Calculated properties

crystal & space group & case & method & remark & result & experiment \\
\hline
PbI2 & - & sheet, two layers, parallel, I over Pb & HSEsol & - & calculated E$_{g}$ (direct) 3.157 eV & - \\
C & - & sheet & HSE06 & doubtful & vacuum work function 4.30 eV & - \\
InTe & - & sheet, two layers, turned 180°, Te over Te & PBE+D3(BJ) & - & electron affinity 3.97 eV & - \\
ordered AlSe$_{0.5}$S$_{0.5}$ & - & sheet, bilayer, parallel stacking, Se over Al & r²SCAN+D3(BJ) & - & calculated VBM–CBM gap 2.04 eV & - \\
ordered Ga$_{0.5}$Al$_{0.5}$As & Cm, No. 8 & - & HSE06@PBE & - & calculated VBM–CBM gap 1.95 eV & - \\
MgCl2 & - & sheet, two layers, parallel, Cl over a deeper Cl & PBE+D3(BJ) & - & electron affinity 2.29 eV & - \\
zinc-blende aluminum antimonide & - & - & PBEsol & - & modulus of rigidity (Hill average) 28.79 GPa; E$_{Hill}$ 72.56 GPa; elastic tensor component C$_{11}$ 77.52 GPa; elastic tensor component C$_{12}$ 36.86 GPa; elastic tensor component C$_{44}$ 36.35 GPa; Poisson's ratio from the Hill-averaged bulk and shear moduli 0.260 & shear modulus = 31.9 GPa, Young's modulus = 79.4 GPa (zincblende, isotropic polycrystal average), C11 = 89.4 GPa (cubic ZnS structure), C12 = 43.41 GPa (zinc blende, 300 K), C44 = 41.55 GPa (sphalerite, 300 K, ultrasonic wave propagation), Poisson's ratio = 0.268 (isotropic average of measured elastic constants) \\
magnesium vanadium phosphide (MgVP$_{2}$) & P6$_{3}$/mmc, No. 194 & - & PET-OMat-S (machine-learned potential) & - & atomic volume 16.1 Å3/atom & - \\
ordered Sn$_{0.75}$Si$_{0.125}$Ge$_{0.125}$ & P$\bar{4}$m2, No. 115 & SL with (m, n) = (1, 1) & PET-MAD-S 1.6 (machine-learned potential) & - & modulus of rigidity (Hill average) 21.83 GPa; E$_{Hill}$ 56.47 GPa; elastic tensor component C$_{11}$ 78.61 GPa; elastic tensor component C$_{12}$ 23.35 GPa; elastic tensor component C$_{13}$ 35.36 GPa; elastic tensor component C$_{33}$ 64.73 GPa & - \\
ordered Cd$_{0.25}$Hg$_{0.25}$Zn$_{0.5}$Se$_{0.5}$Te$_{0.5}$ & Pm, No. 6 & SL with (m, n) = (1, 1) & PBEsol & - & atomic volume 28.1 Å3/atom & - \\
Al$_{2}$In$_{2}$PNSb$_{2}$ & P3m1, No. 156 & SL with (m, n) = (2, 2) & SevenNet-0 (machine-learned potential) & - & atomic volume 25.4 Å3/atom & - \\
SnGeS3Se & P3m1 & 1 + 1 superlattice & LDA & doubtful: it includes the strain energy of another functional's geometry & formation enthalpy -0.33 eV atom⁻¹ & - \\
ordered CsVI$_{1.5}$Br$_{1.5}$ & P$\bar{3}$m1, No. 164 & SL with (m, n) = (2, 2) & PBEsol & not the ground state & formation enthalpy -1.23 eV atom⁻¹ & - \\
Zr2Sn2S4SeTe3 & Pm & 2 + 2 superlattice & PW91 & - & density of states N(E) averaged over approximately E$_{F}$ ± 0.4 eV 0.264 states/eV per atom & - \\
Zr$_{2}$Hf$_{2}$CN$_{3}$ & C2/m, No. 12 & SL with (m, n) = (2, 2) & MS2 & - & density of states N(E) averaged over approximately E$_{F}$ ± 0.4 eV 0.274 states/eV per atom & - \\
Ni2SeS & R3m & 2 + 2 superlattice & LAK & doubtful: it includes the strain energy of another functional's geometry & formation enthalpy -0.32 eV atom⁻¹ & - \\
AlGaP2 & P-4m2 & 1 + 1 superlattice & PBEsol & doubtful & conduction-band effective mass 0.41 m_e & - \\
GaTe & - & sheet & LDA (VWN) & - & calculated VBM–CBM gap 1.43 eV & - \\
Al2Ga2SbAs3 & R3m & - & r2SCAN & - & formation enthalpy -0.42 eV atom⁻¹ & - \\
CaCl$_{2}$ (calcium chloride) & - & sheet, two monolayers in the same orientation, chlorine above chlorine & r²SCAN+D3(BJ) & - & electron affinity 2.26 eV & - \\
BiSbTe3 & - & sheet, two layers, parallel, Te over Te & PET-OMAD-S+D3(BJ) (machine-learned potential) & - & adhesion energy between the two layers 0.385 J/m² & - \\
Mn$_{3}$Fe$_{3}$Sn$_{2}$ intermetallic & P$\bar{6}$m2, No. 187 & - & PBEsol & - & density of states N(E) averaged over approximately E$_{F}$ ± 0.4 eV 0.902 states/eV per atom; spin polarization near the Fermi level 13.65 %; largest local spin magnetic moment μ$_{spin}$ 1.875 Bohr magnetons & - \\
barium strontium bismuth antimonide (Ba$_{3}$SrBiSb) & Pmmm, No. 47 & SL with (m, n) = (2, 2) & MACE-MPA-0 (machine-learned potential) & - & modulus of rigidity (Hill average) 12.49 GPa; E$_{Hill}$ 31.46 GPa & - \\
La2SbF2Br & P4mm & - & PBE & - & ρ$_{calc}$ 6.151 g/cm^3; average distance from each atom to its closest neighbor 2.781 Å; lattice constant a 4.375 Å; c-axis lattice parameter 7.299 Å; average distance d$_{avg}$ from Br to the 9 nearest atoms 3.209 Å & - \\
Zn4SSe2Te & I-42m & - & HSE06@PBE & - & calculated VBM–CBM gap 2.12 eV & - \\
ordered Hg$_{0.5}$Zn$_{0.5}$S & P3m1, No. 156 & - & Stillinger-Weber (force field) & - & modulus of rigidity (Hill average) 28.10 GPa; E$_{Hill}$ 76.10 GPa; elastic tensor component C$_{11}$ 130.3 GPa; elastic tensor component C$_{12}$ 67.38 GPa; elastic tensor component C$_{13}$ 63.95 GPa; elastic tensor component C$_{33}$ 130.1 GPa & - \\
A15 trivanadium silicide & - & - & MACE-MPA-0 (machine-learned potential) & - & formation enthalpy -0.46 eV atom⁻¹ & formation enthalpy = -150.7 kJ/mol, or -0.3905 eV/atom (cubic) \\
VAsBr & - & sheet, untwisted bilayer, As facing a hollow of the other layer & PBE+D3(BJ) & - & lattice constant a 3.311 Å; average distance from each atom to its closest neighbor 2.506 Å; separation of the outermost nuclei along the surface normal 9.526 Å; interlayer separation d (center to center) 6.238 Å & - \\
GeSi2C3 & P63mc & - & GFN1-xTB (tight binding) & - & atomic volume 11.6 Å3/atom & - \\
ordered Sn$_{0.25}$Ge$_{0.75}$Te$_{0.5}$Se$_{0.5}$ & R3m, No. 160 & SL with (m, n) = (2, 2) & PET-OMat-S (machine-learned potential) & - & formation enthalpy -0.20 eV atom⁻¹ & - \\
NbWRe2P4 & Pmm2 & 1 + 1 superlattice & PET-OMAD-S (machine-learned potential) & - & atomic volume 14.3 Å3/atom & - \\
VWTaTiC$_{2}$ & Pm, No. 6 & SL with (m, n) = (1, 1) & PBEsol & doubtful: the average over energy may be far from the value at the Fermi level itself, and can even change the other way & density of states N(E) averaged over approximately E$_{F}$ ± 0.4 eV 0.481 states/eV per atom & - \\